First-principles data

At the HSE06@PBE level, the (11-20) face of layered alpha-AlLiO2 (d_slab = 8.5 Å) shows a calculated band gap Eg of 5.2 eV. At the PW91 level, PbBa (Cmcm, No. 63) shows a calculated band gap Eg of 0.0 eV. At the DFT (PBE) level, the (010) face of MoNb (Cmmm, No. 65) (d_slab = 13.6 Å) shows a calculated band gap Eg of 0.0 eV. According to DFT (LDA), the (11-20) face of PtCo (R-3m, No. 166) (d_slab = 6.6 Å) has a calculated band gap Eg of 0.0 eV. Measurements on bulk PtCo (P4/mmm) find a band gap of 0 eV (metallic, no gap). At the rVV10 level, AlN (P-6m2, No. 187) shows a calculated band gap Eg of 1.9 eV. When AlN (P63mc) is measured, the band gap is 6.23 eV (300 K). At the PBE+SOC level, Mo10WTa (I4/mmm, No. 139) shows a calculated band gap Eg of 0.0 eV. According to DFT (PBE), the (100) surface of CuS2 (Pnnm) (7.1 Å film) has a calculated band gap Eg of 0.0 eV. Experiment gives bulk CuS2 (pyrite, Pa-3) a band gap of 0 eV (a metal, no gap). According to revPBE, the (001) face of NbHf2N3 (Immm, No. 71) (d_slab = 9.5 Å) has a calculated band gap Eg of 0.0 eV. According to DFT (PBEsol), the (11-20) face of VZrC2 (R-3m, No. 166) (d_slab = 9.3 Å) has a calculated band gap Eg of 0.0 eV. At the HSE06@PBE level, the (11-20) face of AlInPAs (P3m1, No. 156) (d_slab = 4.1 Å) shows a calculated band gap Eg of 2.6 eV. According to HSE06@PBE, the (001) face of pyrite-type CdS2 (d_slab = 6.3 Å) has a calculated band gap Eg of 2.2 eV. At the DFT (PBE) level, the (11-20) face of AlGaInAs3 (P3m1, No. 156) (d_slab = 4.2 Å) shows a calculated band gap Eg of 1.8 eV. According to DFT (PBEsol), the (11-20) surface of LiInTe2 (P3m1) (11.3 Å film) has a calculated band gap Eg of 0.9 eV. Measurements on bulk LiInTe2 (chalcopyrite, I-42d) find a band gap of 1.46 eV. According to hybrid DFT (HSE06), a sheet of rhombohedral graphite (C) (R-3m) (5 layers) has a calculated band gap Eg of 0.0 eV. Experiment gives C (graphene, P6/mmm) a band gap of 0.26 eV (monolayer, film, epitaxial graphene on SiC, substrate-induced gap). At the r2SCAN+D4+SOC level, Zn6P3Br2Cl (P31m) (remark: doubtful: the gap is so narrow that the bands may be crossed or inverted) shows a calculated band gap Eg of 0.1 eV. At the PBE+D3 level, the (110) face of rock-salt BaSe (d_slab = 9.4 Å) shows a calculated band gap Eg of 1.9 eV. As measured, bulk BaSe (NaCl type, Fm-3m) has a band gap of 3.42 eV (single crystal, 2 K, indirect, X conduction band to Gamma valence band). According to HSE06@PBE, the (110) face of GaAs (d_slab = 12.1 Å) has a calculated band gap Eg of 1.5 eV. In the lab, bulk GaAs (ZnS type, F-43m) shows a band gap of 1.35 eV (298 K). According to HSE06@PBE, the (010) surface of demicheleite-(I) (BiSI) (Pnma) (4.2 Å film) has a calculated band gap Eg of 3.0 eV. In the lab, bulk BiSI (Pnma) shows an optical gap of 1.58 eV (light polarised E perpendicular to c). According to DFT (PBEsol), the (100) face of AlGaLa2O6 (I4/m, No. 87) (d_slab = 10.8 Å) has a calculated band gap Eg of 3.3 eV. According to HSE06@PBE, AlInO3 (R3c, No. 161) has a calculated band gap Eg of 3.9 eV. At the hybrid DFT (HSE06) level, the (10-10) surface of w-BN (P63mc) (8.9 Å film) shows a calculated band gap Eg of 5.1 eV. In the lab, bulk BN (hexagonal, P63/mmc) shows a band gap of 6.0 eV (direct). According to AM05, the (110) face of ordered Sn0.5Ge0.5 (F-43m, No. 216) (d_slab = 8.8 Å, hydrogen termination) has a calculated band gap Eg of 0.6 eV. According to revPBE, the (11-20) face of Zn3CdS2Se2 (P3m1, No. 156) (d_slab = 10.0 Å) has a calculated band gap Eg of 1.8 eV. At the DFT (PBEsol) level, the (11-20) face of wurtzite InSb (d_slab = 9.2 Å) shows a calculated band gap Eg of 1.0 eV. In the lab, bulk InSb (zincblende, F-43m) shows a band gap of 0.18 eV (298 K). According to r2SCAN+rVV10, the (11-20) surface of BaHfS3 (P3m1) (8.9 Å film) has a calculated band gap Eg of 2.1 eV. According to DFT (r2SCAN), a two-dimensional (2D) nanosheet of WSSe (P-3m1, No. 164) (3-layer) has a calculated band gap Eg of 1.0 eV. When WSSe (P3m1) is measured, the optical gap is 1.89 eV (film, 1 layer, 4 K, reflectance contrast and photoluminescence). At the GW (G₀W₀@PBE) level, AlGaSbAs (R3m, No. 160) shows a calculated band gap Eg of 1.2 eV. At the DFT (PBE) level, the (0001) surface of InCu3O2 (R-3m) (9.8 Å film) shows a calculated band gap Eg of 0.2 eV. According to DFT (PBE), the (100) face of KO3Cl (Pnma, No. 62) (d_slab = 6.9 Å) has a calculated band gap Eg of 5.6 eV. Measurements on bulk KO3Cl (P21/m) find a band gap of 8.0 eV (reflection and photoemission yield spectra). According to DFT (r2SCAN), the (10-10) surface of Be2GaTi3 (P-3m1) (11.0 Å film) has a calculated band gap Eg of 0.0 eV. According to HSEsol, the (11-20) face of Mg3P2 (P-3m1, No. 164) (d_slab = 6.2 Å) has a calculated band gap Eg of 1.3 eV. As measured, bulk Mg3P2 (Ia-3) has a band gap of 1.6 eV (approximate value). At the DFT (PBE) level, the (10-11) face of PtAs2 (P-3m1, No. 164) (d_slab = 13.1 Å) shows a calculated band gap Eg of 0.0 eV. In the lab, bulk PtAs2 (Pa-3) shows a band gap of 0.8 eV (thermal gap).